DFT results

With BEEF-vdW, we obtain for PdRuF$_{6}$ in P$\bar{3}$, no. 147 a DOS near E$_{F}$ (about ±0.4 eV) of 0.510 states/eV per atom, a spin polarization near the Fermi level of -47.25 % and a highest spin moment of any atom of 1.022 Bohr magnetons. With hybrid DFT (HSE06), we obtain for RbNa$_{2}$ReO$_{4}$ in I$\bar{4}$, no. 82 a cell volume per atom of 17.0 A^3/atom. With DFT (r2SCAN), we obtain for TiCoRhSi in Cmmm, no. 65 (at 5 GPa) a DOS near E$_{F}$ (about ±0.4 eV) of 0.592 states/eV per atom. Calculations on BiTaSe$_{4}$ in Pnna, no. 52 with DFT-PBEsol yield a D$_{calc}$ of 7.600 g/cm^3, an average nearest-neighbour interatomic distance of 2.581 Å, a cell length a of 7.429 Å, a unit-cell edge length b of 14.79 Å, a c-axis length of 5.615 Å and an average Se-site bond length (first coordination sphere) of 2.673 Å. Calculations on Fe$_{2}$Al$_{3}$ in P$\bar{3}$m1, no. 164 with hybrid DFT (HSE06) (remark: not the ground state) yield a theoretical bandgap of 0.00 eV. Calculations on Ti$_{6}$Co$_{5}$Ir in Immm, no. 71 with DFT-PBEsol yield an enthalpy of formation of -0.49 eV atom⁻¹. Calculations on Lu$_{3}$Co$_{2}$Zn in P4/mmm, no. 123 with hybrid DFT (HSE06) yield a magnetic moment of 0.20 μ_B/atom. Calculations on KTO in Cmmm, no. 65 with N12-SX yield a theoretical minimum direct band gap of 4.531 eV and a hole eff. mass (directional harmonic avg.) of 2.110 mₑ. When KTaO3 (Pm-3m) is measured, the smallest direct gap is 4.15 eV (295 K, spectroscopic ellipsometry).